DFT results

1. barium metaantimonate (P3̄1m, #162): CHGNet 0.3.0 (machine-learned potential) (remark: without LO-TO splitting) top zone-centre optical mode 552 1/cm
2. pyrite-type platinum diantimonide: r2SCAN meta-GGA volume per atom 23 A^3/atom; vs experiment: volume 22.28 Å³/atom (diffraction)
3. potassium copper niobium selenide KCu₂NbSe₄ (Ama2, #40), -1.6% (001) biaxial strain: GGA-PBE longest Nb–X distance (X = first-shell neighbor) 2.472 angstrom, strain along the (001) plane normal 0.475 %
4. B1 muriate of potash: GGA-PBEsol (remark: without LO-TO splitting) top zone-centre optical mode 139 1/cm; vs experiment: highest zone-centre phonon 145.4 cm⁻¹
5. Zn₆SSe₄Te (P3m1, #156): PET-OMat-S (machine-learned potential) E_f -0.7 eV atom⁻¹
6. Ge3Si5 (R3m): PET-MAD-S 1.6 (machine-learned potential) E_f 0.0 eV atom⁻¹
7. Mo-Co-Al compound MoCoAl₁₀ (R3̄, #148), ε_biax = +2.4% in the (0001) plane, all other strains zero: GGA-PBEsol average nearest-neighbor distance ⟨dNN⟩ 2.679 angstrom, minimum distance from Mo to its nearest neighbors 2.728 angstrom, longest Mo–X distance (X = first-shell neighbor) 2.886 angstrom
8. ruthenium vanadium nitride Ru₂VN₃ (P6̄, #174): PET-OMat-S (machine-learned potential) (remark: without LO-TO splitting) top zone-centre optical mode 623 1/cm